First-principles data

NiAl (nickel monoaluminide) (space group Pm-3m, cubic), (6 -1 1)-oriented surface, unreconstructed, vicinal to Al-ended (100), lowest-energy edge termination in PBEsol at midway chemical potentials, whose least coordinated atom is Al with 7 neighbours, with 1 fewer Al atom per period than the crystal and its terraces would have; LDA on rescaled PBEsol geometries (remark: not checked against measurements); electron work function: 4.31 eV
RuAl (ruthenium monoaluminide) (space group Pm-3m, cubic), (4 3 -1)-oriented surface, non-reconstructed, misoriented from the (110) plane; PBEsol (remark: not checked against measurements); electron work function: 4.73 eV
bare NiSi(010), in the setting Pnma, whose b is the shortest axis; r²SCAN+rVV10 (remark: the thin slab distorts; the surface is metastable, as it has a lower form); electron work function: 4.80 eV
Ru (ruthenium metal) (space group P6_3/mmc, hexagonal), (6-1-50)-oriented surface, vicinal, unreconstructed, terrace plane: (10-10), terrace termination: short d12, edge termination: lowest PBEsol energy, min. CN: 7 (Ru); RPBE on rescaled PBEsol geometries (remark: not checked against measurements); electron work function: 4.47 eV; vs experiment: Ru (hexagonal close packed, P63/mmc): work function 4.71 eV
bare Cu(110); r²SCAN+rVV10; electron work function: 4.53 eV
Mo(110) with 25% of its top-layer atoms replaced by In; RPBE (remark: the added element's arrangement is assumed); electron work function: 4.33 eV
WSi2 (space group I4/mmm), (100) surface, axes: 3.2 × 3.2 × 7.9 Å; rev-vdW-DF2 (remark: not checked against measurements); electron work function: 5.14 eV; vs experiment: WSi2 (I4/mmm): work function 4.7 eV (approximate mid-value of reported values)
TiSi2 (titanium disilicide) (space group Fddd, orthorhombic), (113)-oriented surface, outer planes as cut: Si/Si/Si/Ti at depths of 0.0/0.2/0.8/1.0 Å, axes: 4.8 × 8.3 × 8.5 Å; rev-vdW-DF2 (remark: not checked against measurements); electron work function: 4.85 eV; vs experiment: TiSi2 (Fddd): work function 3.95 eV
TaSi2 (tantalum disilicide) (space group P6_422, hexagonal), (10-10)-oriented surface, outer planes as cut: Si2/Ta/Si2/Si at depths of 0.0/0.7/1.3/2.0 Å; optB88-vdW//rev-vdW-DF2 (remark: not checked against measurements); electron work function: 4.83 eV; vs experiment: TaSi2 (P6422): work function 4.75 eV
PtAl2 (platinum dialuminide) (space group Fm-3m, cubic), (311)-oriented surface, outer planes as cut: Al/Pt/Al/Al at depths of 0.0/0.4/0.9/1.8 Å; RPBE//rev-vdW-DF2 (remark: not checked against measurements; the surface reconstructs far from this termination); electron work function: 4.16 eV
Mo3Si (space group Pm-3n), (111) surface, outer planes as cut: Mo3/Si/Mo3/Si at depths of 0.0/0.7/1.4/2.1 Å; RPBE//rev-vdW-DF2 (remark: not checked against measurements); electron work function: 3.81 eV
CuAl2 (copper dialuminide) (space group I4/mcm, tetragonal), (301)-oriented surface, outer planes as cut: Al/Al/Cu/Al at depths of 0.0/0.1/0.5/0.9 Å, axes: 6.0 × 6.0 × 4.9 Å; r²SCAN+rVV10//rev-vdW-DF2 (remark: not checked against measurements); electron work function: 4.19 eV
Rh (space group Fm-3m), (5 -1 1) surface, unreconstructed, vicinal to (100); r²SCAN+rVV10 on rescaled PBEsol geometries (remark: not checked against measurements); electron work function: 4.98 eV
AlIr (space group Pm-3m, cubic), (100)-oriented surface, outer planes as cut: Ir/Al/Ir/Al at depths of 0.0/1.5/3.0/4.5 Å; optB88-vdW//rev-vdW-DF2 (remark: not checked against measurements); electron work function: 5.17 eV
CoSi2 (cobalt disilicide), (110)-oriented surface, CaF2 type, unreconstructed, vicinal of (111), intact Si-Co-Si terrace layer, 2nd lowest-energy edge (PBEsol, midpoint μ), min. CN = 3 at Si, ΔN_Si = +1 per period vs. bulk + terraces; r²SCAN+rVV10 on rescaled PBEsol geometries (remark: not checked against measurements); electron work function: 5.09 eV
Ni2Si (dinickel silicide) (space group Pnma, orthorhombic), (102)-oriented surface, outer planes as cut: Si/Si/Si/Si at depths of 0.0/0.1/0.2/0.3 Å, axes: 5.0 × 3.7 × 7.0 Å; RPBE//rev-vdW-DF2 (remark: not checked against measurements); electron work function: 4.63 eV; vs experiment: Ni2Si (Pnma): work function 4.94 eV
VSi2 (vanadium disilicide) (space group P6_222, hexagonal), (11-20)-oriented surface, outer planes as cut: V2Si2/Si2/VSi2/V2Si4 at depths of 0.0/0.1/1.2/2.3 Å; optB88-vdW//rev-vdW-DF2 (remark: not checked against measurements); electron work function: 4.47 eV; vs experiment: VSi2 (P6222): work function 3.2 eV (298 K)
Al3Ni2 (space group P-3m1, trigonal), (10-10)-oriented surface, outer planes as cut: Al/AlNi/AlNi/Al at depths of 0.0/1.2/2.3/3.5 Å, axes: 4.0 × 4.0 × 4.9 Å; rev-vdW-DF2 (remark: not checked against measurements); electron work function: 4.10 eV
Ta(110) with 25% of its top-layer atoms replaced by Pt; PBEsol (remark: the added element's arrangement is assumed); electron work function: 4.54 eV
bare Pt(111); r²SCAN+rVV10; electron work function: 5.82 eV
WAl5 (space group P6322), (10-12) surface, outer planes as cut: Al2/Al2/AlW/Al2 at depths of 0.0/0.5/1.0/1.5 Å; optB88-vdW//rev-vdW-DF2 (remark: not checked against measurements); electron work function: 4.41 eV
Ir(111) with 25% of its top-layer atoms replaced by Pt; PBEsol (remark: the added element's arrangement is assumed); electron work function: 5.57 eV
Rh2Si (space group Pnma, orthorhombic), (110)-oriented surface, outer planes as cut: Si/Rh/Rh/Rh at depths of 0.0/0.2/0.6/0.8 Å, axes: 5.5 × 3.9 × 7.4 Å; rev-vdW-DF2 (remark: not checked against measurements); electron work function: 4.97 eV
one layer of pseudomorphic Nb on W(110); r²SCAN+rVV10 (remark: the added element's arrangement is assumed); electron work function: 4.70 eV